Formula  Space group  System  Method  Remark  Result  experiment
Pr2Te4O11  C2/c  -  PBEsol  4f levels left out  computed lowest direct bandgap 3.39 eV  -
CrBaO4  Pnma  -  BLYP  -  a-axis lattice constant 9.213 Å; unit-cell parameter b 5.826 Å; lattice constant c 7.517 Å  a = 9.117, b = 5.526, c = 7.335 Å (powder X-ray diffraction at ambient conditions, on the paper's own axes)
C15 V2Hf  -  -  BLYP  -  a-axis lattice constant 7.384 Å  a = 7.35 Å (diffraction)
α-BeH2  Ibam  -  MS2, Reuss's bound, as under hydrostatic pressure  -  B0 25 GPa  -
antimonselite (Sb2Se3)  -  -  OFR2  -  computed energy gap 0.93 eV  band gap = 1.2 eV (300 K)
chalcopyrite GaAgS2  I-42d  -  SCAN  -  B0 70 GPa  bulk modulus = 72.2 GPa (average of published measurements)
Fe14Y2B  P4_2/mnm  -  r²SCAN0  -  magnetization M 2.13 μB/atom  saturation moment per atom = 1.8 μB
Ag  Fm-3m  -  LAK  -  a-axis lattice constant 4.261 Å  a = 4.08 Å (cubic, 300 K)
Cd12Ge17B8O58  P-4  -  HSEsol  -  V/N 10.8 Å³/atom  volume = 11.02 Å³/atom (293 K, diffraction)
MnCsBr3  P6_3/mmc  -  HSEsol  -  spin moment of manganese 4.51 Bohr magnetons  ordered moment = 3.5 μB (CsNiCl3 type, for Mn, 4.5 K)
R-phase FeBiO3  -  -  vdW-DF-cx  -  shear modulus of a randomly oriented polycrystal 40.1 GPa; polycrystalline Young's modulus E 108 GPa; isotropic Poisson's ratio 0.347; stiffness matrix element C11 225 GPa; stiffness matrix element C12 136 GPa; stiffness matrix element C13 62.4 GPa  C11 = 215 GPa (by acoustic pump-probe spectroscopy, on a single crystal)
cubic V3Si  -  -  AM05  -  formation energy from the elements -0.54 eV atom⁻¹  formation enthalpy = -37 kcal/mol (A15, 298 K)
LiCsSO4  Pnma  -  LAK  -  a-axis lattice constant 8.614 Å; unit-cell parameter b 5.431 Å; lattice constant c 9.540 Å  a = 8.82, b = 5.456, c = 9.456 Å (diffraction, on the paper's own axes)
Yb2Ni12P7  P-6  -  rVV10  -  formation energy from the elements -0.64 eV atom⁻¹  -
rhombohedral Bi2Te3  R-3m  at the r2SCAN+rVV10 geometry  PBEsol  on the structure from r²SCAN+rVV10, of the electrons alone, at long wavelengths  refr. index 5.43; linear birefringence 1.04  refractive index = 9.2
Cr23C6  Fm-3m  -  r²SCAN+D3  -  V/N 10.2 Å³/atom  volume = 10.41 Å³/atom (diffraction)